Simulation summary

Task: estimate the LAK result for C14 Laves phase Fe₂Ti (remark: doubtful).
Answer: electronic DOS in a window of about ±0.4 eV centered on the Fermi energy 0.549 states/eV per atom, electron spin polarization in an energy window around EF -2.25 % and largest on-site spin moment 2.436 μB
Measurements on it find an ordered moment of 1.4 μB (for Fe, the largest, on the 6h site, at 4 K).